According to evGW0@PBEsol, ordered Mg0.5Cd0.5Se0.5Te0.5 (No. 160) (under biaxial strain of +2% in the (10-10) plane) has a calculated smallest direct gap of 1.699 eV.
At the mTASK level, LiAlSe2 (No. 122) shows a calculated smallest direct gap of 5.117 eV. In the lab, LiAlSe2 (Pna21) shows a band gap of 3.6 eV (powder, optical band gap).